DFT results

| crystal | symmetry | functional | remark | result | measured |
|---|---|---|---|---|---|
| tetragonal InMn₃Cs₃AsF₉ | P-42₁m | r2SCAN | - | theoretical density 5.12 g/cm3; energy relative to the most stable decomposition products 42 meV per atom; cohesion energy 4.10 eV atom⁻¹ | - |
| (NH4)3NaLiAl7SnF30 | P1 | HSE06 | - | formation energy from the elements -2.66 eV atom⁻¹ | - |
| orthorhombic V₂TiC₂ | Immm | r2SCAN | - | compression modulus 213 GPa | - |
| hexagonal AlFe₃ZrY | P6₃mc | r2SCAN | - | modulus of rigidity 69 GPa; modulus of elasticity 169 GPa | - |
| orthorhombic Cu₃GdO₃ | Pccn | r2SCAN | - | magnetic moment per atom 0.00 μB per atom | - |
| orthorhombic FeMoC | Pna2₁ | r2SCAN | - | magnetic moment per atom 0.00 μB per atom | - |
| YW4B | I-4m2 | r2SCAN | - | calculated band-gap energy 0.00 eV | - |
| triclinic Al₆Ni₂O₁₁ | P1 | r2SCAN+U | - | theoretical density 4.29 g/cm3; energy relative to the most stable decomposition products 17 meV per atom | - |
| tetragonal FeMn₂MoSm₂Ge₄ (001) surface | P-4m2 | r2SCAN | - | surface energy σ 1.41 J/m^2 | - |
| rhombohedral TaOsCu₂O₆ | R-3 | r2SCAN+U | - | max. atomic moment 1.19 μB; magnetization 0.00 T; absolute value of the spin polarization at E_F 0.00 %; FM stabilisation energy against the most favourable competing order -103.7 meV per magnetic atom | - |
| monoclinic GaMg₃N₃ | P2/m | r2SCAN | - | compression modulus 133 GPa | - |
| monoclinic WAl₂N₄ | Cc | r2SCAN | - | magnetic moment per atom 0.00 μB per atom | - |
| Nb₂Tl₂O₇ pyrochlore (111) surface | - | r2SCAN | perhaps lowered by a distortion | surface energy σ 0.68 J/m^2 | - |
| HgZn4Se5 | I-4 | r2SCAN+rVV10 | - | volume 23.6 A^3/atom | - |
| Cr2RuS5 | P-1 | r2SCAN+rVV10 | - | max. atomic moment 2.61 μB; magnetization 0.00 T; absolute value of the spin polarization at E_F 0.00 %; FM stabilisation energy against the most favourable competing order -97 meV per magnetic atom | - |
| low-temperature 4H-MnSrO₃ | - | r2SCAN+U | - | volume 11.7 A^3/atom | MnSrO3 (P63/mmc): volume 11.64 Å³/atom (diffraction) |
| tetragonal Mo₂Ta₂C₃ (001) surface | P4/nmm | r2SCAN | - | surface energy σ 1.57 J/m^2 | - |
| rhombohedral RuCo₃La₄ | R-3m | r2SCAN | - | modulus of rigidity 13 GPa; modulus of elasticity 35 GPa | - |
| triclinic Nb₄TiTe₂S₆ | P-1 | PBEsol+DMFT at 600 K with a fixed double counting | - | proportion of states on the magnetic ions at the poorer edge of the DMFT band gap, defined as 0 if the gap is absent or set by a broad band 0.00 % | - |
| LiNbO3-type TiMnO₃ | - | r2SCAN+U | - | modulus of rigidity 75 GPa; modulus of elasticity 197 GPa | - |
| monoclinic ZrBa₂O₄ | P2₁/c | r2SCAN | - | magnetic moment per atom 0.00 μB per atom | - |
| tetragonal CoFe₄Li₅As₅ (001) surface | P4/n | r2SCAN | - | WF 2.98 eV | - |
| W3O8 | P-1 | r2SCAN+U | - | compression modulus 29 GPa | - |
| Fe9BeAl17 | I4mm | r2SCAN | - | magnetic moment per atom 0.00 μB per atom | - |
| monoclinic Co₃TaB₂ | P2₁/m | r2SCAN | - | formation energy from the elements -0.31 eV atom⁻¹ | - |
| monoclinic Ta₃N₂ | Cm | r2SCAN | - | magnetic moment per atom 0.00 μB per atom | - |
| SrCaSi2F12 | P-42m | HSE06 | - | calculated band-gap energy 9.84 eV | - |
| monoclinic V₄Nb₂O₉ (13-6) surface | Cc | r2SCAN | - | surface energy σ 1.44 J/m^2 | - |
| triclinic In₃O₄ | P1 | r2SCAN | - | formation energy from the elements -1.62 eV atom⁻¹ | - |
| monoclinic In₂Ge₃Sb₂ | Pm | r2SCAN+rVV10 | - | formation energy from the elements -0.06 eV atom⁻¹ | - |
| In7Si2 | P4/mmm | r2SCAN | - | formation energy from the elements 0.14 eV atom⁻¹ | - |
| orthorhombic Ni₂CoV₃Si₃ (102) surface | Amm2 | r2SCAN | - | surface energy σ 2.34 J/m^2 | - |